rock-salt BaSe, biaxial ε∥ = +1.5%, (001) plane; GGA-PBE; V/N: 38.0 Å³ per atom; vs measured: unstrained BaSe (Fm-3m): volume 35.94 Å³/atom (diffraction)